Simulation summary

According to BEEF-vdW, CoFeGa2Mo2Re2 (space group P-4m2) has a calculated Eg of 0.0 eV. At the HSE12 level, AlCoNb (space group P63/mmc) shows a calculated Eg of 0.0 eV. At the HSE06 level, zinc metavanadate (space group C2) (remark: doubtful: the cell's symmetry or starting geometry may have kept it from a lower structure) shows a calculated Eg of 4.1 eV. Experiment gives it an optical gap of 2.09 eV (from a Tauc plot for an indirect gap, at an unstated temperature, by diffuse reflectance, on a powder). According to HSE12, Al4CoNiRu2 (space group P4mm) has a calculated Eg of 0.0 eV. According to DSH, copper(I) azide (space group I41/amd) (at 4 GPa) has a calculated Eg of 2.4 eV. When CuN3 (I41/a) at ambient pressure is measured, the band gap is 4.17 eV. At the PBEsol level, Pd2S3 (space group R-3) shows a calculated Eg of 0.0 eV. According to LDA, copper(I) telluride (space group Cmcm) (+2% biaxial strain in the (010) plane) has a calculated Eg of 0.0 eV. In experiments on unstrained Cu2Te (phase not stated), the optical gap is 1.04 eV (approximate value, optical). At the r2SCAN level, VMoNi8 (space group P4/m) (+0.8% uniaxial strain along [100]) shows a calculated Eg of 0.0 eV. According to HLE17, Cu3Ti2 (space group P4/nmm) (+3.6% biaxial strain in the (001) plane) has a calculated Eg of 0.0 eV. According to LDA, CGe6Si5 (space group Pm) (at 1.5 GPa) has a calculated Eg of 0.0 eV. At the PBEsol level, P3Sr (space group C2/m) (at 1 GPa) shows a calculated Eg of 0.0 eV. At the v2-sregTM level, Co2S (space group Cmcm) (+4.5% shear strain between [001] and [100]) shows a calculated Eg of 0.0 eV. At the PBEsol+U level, CsPrS2 (space group R-3m) (at 1 GPa) (remark: doubtful: the cell isn't fully relaxed) shows a calculated Eg of 0.0 eV. At the TASK level, LaNi2S4 (space group I41/a) (no spin) shows a calculated Eg of 0.0 eV. At the LDA level, La3Ru2Zn4 (space group C2/m) shows a calculated Eg of 0.0 eV. At the PBEsol level, ScHgIn2 (space group P4/mmm) shows a calculated Eg of 0.0 eV. At the QSGW level, O7Sb2Zn2 (space group C2/m) (+2.4% uniaxial strain along [001]) shows a calculated Eg of 5.1 eV. According to M06, Ba6HfO14Zr3 (space group Amm2) has a calculated Eg of 5.6 eV. At the optB88-vdW level, C4H20Cl6Ir2O6 (space group P-1) (+3% uniaxial strain along [100], other dimensions held) shows a calculated Eg of 2.1 eV. According to vdW-DF-C09, GeS6Sn2 (space group R-3) (on the lattice of Sn2GeSe6) has a calculated Eg of 0.5 eV. According to GW (G0W0 from PBEsol), LiNbO3-type lithium tantalate has a calculated Eg of 5.4 eV. In experiments on LiTaO3 (R3c), the optical gap is 4.64 eV (single crystal, optical absorption). According to LDA, Mg2Sc2Ta (space group I4/mmm) has a calculated Eg of 0.0 eV. According to PBEsol, Al5GdNi2 (space group Immm) has a calculated Eg of 0.0 eV. At the LDA level, Nb2ReS8Zr (space group P3m1) shows a calculated Eg of 0.0 eV. At the HSE06 level, IrB (space group Cmcm) (+1.5% biaxial strain in the (010) plane) shows a calculated Eg of 0.0 eV. According to mTASK, As4Ga3In3P2 (space group P3m1) has a calculated Eg of 1.0 eV. According to HISS, Ca2Se3Y (space group P-3m1) (on the lattice of Ca2YS3) has a calculated Eg of 0.0 eV. According to LC-ωPBE, LuScCu2O2Se2 (space group P4mm) (at 10 GPa) has a calculated Eg of 7.2 eV. According to LDA, PbBr2 (space group R-3m) has a calculated Eg of 2.3 eV. Measurements on PbBr2 (Pnma) find an optical gap of 3.93 eV (8 K, two-photon excitation spectroscopy). At the AM05 level, Cd3SeTe4Zn2 (space group Cm) shows a calculated Eg of 0.8 eV. According to PBEsol, CdPb3SnTe5 (space group R3m) has a calculated Eg of 0.3 eV. At the HSE06+D3 level, sulfur dioxide (space group P21) (at 1.5 GPa) shows a calculated Eg of 4.0 eV.